Calculated properties

[hybrid DFT (HSE06)] alpha-SrAl2O4: ΔE_f = -3.2 eV atom⁻¹; vs observed: formation enthalpy -2325 kJ/mol (298 K, Barin's thermochemical tables)
[DFT (r2SCAN)] K3HgO in P21/m: ΔE_f = -0.8 eV atom⁻¹
[DFT (r2SCAN)] tetragonal Zr4CN in I4_1md: ΔE_f = -1.0 eV atom⁻¹
[r2SCAN+U] tetragonal iron oxide Fe4O5 in I4/m: ΔE_f = -1.5 eV atom⁻¹
[DFT (r2SCAN)] Mn2Fe3Ge in P63/mmc: ΔE_f = 0.0 eV atom⁻¹
[HSEsol] monoclinic barium sulfide BaS2 in C2/c: ΔE_f = -1.6 eV atom⁻¹
[r2SCAN+rVV10] orthorhombic rubidium arsenide RbAs in P2_12_12_1: ΔE_f = -0.6 eV atom⁻¹
[r2SCAN+rVV10] monoclinic cesium gallium selenide Cs5Ga3Se7 in C2/m: ΔE_f = -1.2 eV atom⁻¹
[r2SCAN+U] tetragonal lithium nickel vanadium oxide LiNiVO4 in P4_122: ΔE_f = -2.1 eV atom⁻¹
[DFT (r2SCAN)] orthorhombic intermetallic TaSn2 in Fddd: ΔE_f = 0.0 eV atom⁻¹
[DFT (PBEsol)] tetragonal lithium vanadium arsenide LiVAs in P4/nmm: ΔE_f = -0.6 eV atom⁻¹
[r2SCAN+rVV10] Na2Al2(PO4)2(SO4) in Cc: ΔE_f = -2.5 eV atom⁻¹
[hybrid DFT (HSE06)] cubic intermetallic Ga3AlBi4 in P-43m: ΔE_f = 0.0 eV atom⁻¹
[DFT (r2SCAN)] hexagonal hafnium zirconium nitride HfZrN2 in P6_3/mmc: ΔE_f = -2.0 eV atom⁻¹
[DFT (r2SCAN)] BaLaCuTe3 in Cmcm: ΔE_f = -1.5 eV atom⁻¹
[DFT (r2SCAN)] tetragonal intermetallic LaAuAl3 in I4mm: ΔE_f = -0.7 eV atom⁻¹
[r2SCAN+U] rhombohedral V2(SO4)3: ΔE_f = -1.9 eV atom⁻¹
[DFT (r2SCAN)] monoclinic barium ruthenium oxide BaRuO4 in P2_1/c: ΔE_f = -1.8 eV atom⁻¹
[DFT (r2SCAN)] cubic calcium gallium tin oxide Ca3Ga3Sn2O12 in Ia-3d: ΔE_f = -2.4 eV atom⁻¹
[hybrid DFT (HSE06)] cubic calcium indium oxide CaIn2O4 in Fd-3m: ΔE_f = -2.0 eV atom⁻¹
[r2SCAN+rVV10] trigonal intermetallic Li3YBi2 in P-3m1: ΔE_f = -0.8 eV atom⁻¹
[r2SCAN+rVV10] Na4Sn2Bi5 in P2/m: ΔE_f = -0.2 eV atom⁻¹
[DFT (r2SCAN)] Sc7Cu2Te2 in Imm2: ΔE_f = -0.6 eV atom⁻¹
[r2SCAN+U] Y2Cu2O5 in Pnma: ΔE_f = -2.5 eV atom⁻¹; vs observed: Y2Cu2O5 (Pna21): formation enthalpy -2210 kJ/mol (powder, 298.15 K)
[DFT (r2SCAN)] tetragonal intermetallic Sc4Co3Al16 in P4/mmm: ΔE_f = -0.5 eV atom⁻¹
[DFT (r2SCAN)] tetragonal strontium iridium gallium silicide SrIr2GaSi in P4/nmm: ΔE_f = -0.8 eV atom⁻¹
[r2SCAN+rVV10] trigonal sodium bismuth oxide Na25Bi3O18 in P-3: ΔE_f = -1.3 eV atom⁻¹
[DFT (r2SCAN)] monoclinic intermetallic Cu5Sn in C2/m: ΔE_f = 0.0 eV atom⁻¹
[hybrid DFT (HSE06)] rhombohedral lithium tin iodide LiSnI3 in R-3: ΔE_f = -0.8 eV atom⁻¹
[DFT (r2SCAN)] Cu2CoO3 in Pmmn: ΔE_f = -0.8 eV atom⁻¹
[DFT (r2SCAN)] monoclinic rubidium chromium oxide Rb2Cr2O7 in C2/c: ΔE_f = -2.0 eV atom⁻¹
[DFT (PBEsol)] monoclinic intermetallic PdBi in P2_1/c: ΔE_f = -0.3 eV atom⁻¹